First-principles data

compound	symmetry	system	lab value	theory	remark	result
Cu2Ti3O(001) surface	P4132	5.0 Å thick film	-	BEEF-vdW	-	density of states within about 0.2 eV of the Fermi level 1.055 states/eV per atom
L12 Rh3Sc(311) surface	-	5.8 Å thick film	-	r²SCAN	-	work function 4.0 eV
Bi2U(100) surface	P4/nmm	4.4 Å thick film	-	GGA-PBEsol	not the ground state	net moment 0.7 μB per atom
Au5Cu2Ni2	Imm2	-	-	SevenNet-0 (machine-learned potential)	-	transverse speed of sound in a polycrystal 1.103 km/s; elastic Debye temperature 151.1 K
V	Im-3m	-	volume = 13.83 Å³/atom (298 K, diffraction)	GGA-PBEsol	-	volume 13 Å³ per atom
Ca2VO4	Pbam	-	-	r2SCAN+D3(BJ)-ATM	-	net moment 0.1 μB per atom
Zn2Au4YMg	-	slab cut parallel to the (11-20) plane, thickness ~9 Å, Cd replacing the outermost Au atoms	-	HISS	-	density of states within about 0.2 eV of the Fermi level 0.319 states/eV per atom
ordered W0.5Mo0.5SeTe	C2/m	freestanding sheet, 1L nanosheet	-	LDA	-	calculated smallest direct gap 1.371 eV